PET-OMAD-S (machine-learned potential) gives Ga substituting for Sn in SnGe4C (P3m1) (1 in 4) a substitution energy of -0.7 eV.

r2SCAN+D4 predicts that tetragonal LaOCl (P4/nmm) has a volume of 19 Å³ per atom. Experiment gives it a volume of 19.47 Å³/atom (293 K, diffraction).